First-principles data

Compound; Symmetry; Case; measured; Functional; Remark; Result
Ti₂ZrHfO₈(100) surface; #44; 10.1 Å film; -; DFT (PBE); -; calculated band gap 1.72 eV
In3GaP4; P-43m; -; -; PET-MAD-S 1.6+D3(BJ) (machine-learned potential); -; "v_t (polycrystal) 2.754 km/s; θ_D^el 317.2 K"
NbTaAsP; #156; -; -; MACE-MPA-0 (machine-learned potential); without LO-TO splitting; maximum zone-center phonon frequency (no LO-TO splitting) 263 cm-1
nickel monoxide(101) surface; #131; 7.3 Å film; bulk NiO (Fm-3m): optical gap 3.8 eV (at an unstated temperature, by optical reflectance); DFT (PBEsol); -; calculated band gap 0.00 eV
calcium nitride chloride; #164; -; -; HSE06@PBE; -; calculated band gap 3.36 eV
Si₂CGe; #186; gallium on the silicon site (GaSi) (3-fold site), 6.25% Ga; -; LAK; -; D(E) averaged from about 0.4 eV below to about 0.4 eV above E_F 0.115 states/eV per atom
NiH; -; (001) film, about 11 Å thick, with Co for the outermost Ni; -; DFT (PBEsol); -; electron work function 4.93 eV
lautite (CuAsS); -; (010)-oriented surface, 3.8 Å film; -; DFT (PBEsol); -; surface formation energy 0.44 J/m²
GaYO₃; #167; -; -; SevenNet-l3i5 (machine-learned potential); -; V/N 11.4 Å³ per atom
MgSiAsP; #24; -; -; r2SCAN+rVV10; -; "m_h* (harmonic average over directions) 0.309 m_e; Hill shear modulus 34.19 GPa; Hill-averaged Young's modulus 88.76 GPa; maximum phonon frequency at Γ (simulation cell) 468.7 cm-1; mixing energy relative to MgSiP₂ and MgSiAs₂ in the I-42d structure 4.645 meV per atom; ν_VRH 0.298"
PtZrHfS₆; -; neutral vacant hafnium site (VHf) in a sheet, 36-atom cell; -; DFT (PBE); -; "thickness between the outermost atoms 2.969 Å; avg. 1NN radial relaxation around the defect (+ outward, − inward) -0.112 Å; largest atomic shift in the host crystal 0.244 Å"
TaAs; -; (100) film, about 9 Å thick, with Si for the outermost As; -; DFT (PBE); -; calculated band gap 0.00 eV
NaKTe(001) surface; #62; 4.7 Å film; -; DFT (PBE); -; IP 3.18 eV
BiCuAu(100) surface; #129; 10.5 Å film; -; DFT-LDA; -; D(E) averaged from about 0.2 eV below to about 0.2 eV above E_F 0.368 states/eV per atom
ordered InAs₀.₅Sb₀.₅(11-20) surface; #166; 8.3 Å film; -; DFT (PBE); -; electron work function 4.56 eV
InScY₂N₄; #166; -; -; DFT (PBE); -; formation energy from the elements -1.24 eV per atom
Al₃GaIn₂P₆; #157; -; -; GFN1-xTB (tight binding); -; V/N 23.1 Å³ per atom
Cd₄SSeTe₂(11-20) surface; #160; 11.0 Å film; -; PET-OMat-S (machine-learned potential); -; surface formation energy 0.18 J/m²
VTaSb₂O₁₀; #8; -; -; DFT (PBEsol); doubtful; average electron effective mass 0.68 m_e
In2GaP3; Imm2; (100) surface, 4.0 Å film; -; PBE+D3(BJ); -; CBM depth below vacuum 3.41 eV
GeSi₂N₄(010) surface; #11; 7.5 Å film; -; LAK; doubtful: it includes the strain energy of another functional's geometry; surface formation energy 2.67 J/m²
rutile germanium oxide(001) surface; -; 4.4 Å film; -; DFT (PBEsol); doubtful: it includes the strain energy of another functional's geometry; surface formation energy 2.43 J/m²
ordered In₀.₆Al₀.₄As(100) surface; #44; 4.2 Å film; -; PBE+D3; -; CBM depth below vacuum 3.52 eV
AgCo(10-10) surface; #166; 4.7 Å film; -; DFT (PBE); -; surface formation energy 1.06 J/m²
TiNb₂HfSi₄; #160; neutral vacant niobium site (VNb) (site 1 of 2), 32-atom cell; -; LAK; -; D(E) averaged from about 0.4 eV below to about 0.4 eV above E_F 0.450 states/eV per atom
In₂Sr₄PN(010) surface; #38; 7.9 Å film; -; DFT (PBE); -; electron work function 2.85 eV
WHfS2Te2; P-6m2; Bi substituting for Te, 1 in 8; -; DFT-LDA; -; D(E) averaged from about 0.4 eV below to about 0.4 eV above E_F 0.474 states/eV per atom
Zr₂N; #136; carbon on the nitrogen site (CN), 1 in 8; -; DFT (PBEsol); -; "unit cell dimension a 5.379 Å; unit-cell edge length c 3.288 Å; average distance from the dopant site to its 6 nearest neighbors 2.278 Å; atomic volume change ΔΩ/Ω_0 0.732 %"
PbSi₄C₅; #160; neutral vacant carbon site (VC) (site 2 of 5), 30-atom cell, from the pure elements; -; DFT (PBE); -; formation energy 2.66 eV
Fe2S3O12; R-3; Al substituting for Fe (site 2 of 2), 1 in 4; -; DFT (PBE); doubtful: it includes the strain energy of another functional's geometry; substitution energy -4.60 eV
Bi2SSe2; R-3m; sheet, 1 layer; -; DFT-LDA; -; cleavage energy E_cl 0.27 J/m²
In6As2SbP3; Cm; -; -; DFT (PBE); -; "density 5.949 g/cm^3; mean nearest-neighbour distance 2.675 Å; unit cell dimension a 5.746 Å; b 5.745 Å; unit-cell edge length c 17.82 Å; β angle of the conventional unit cell 90.06 °"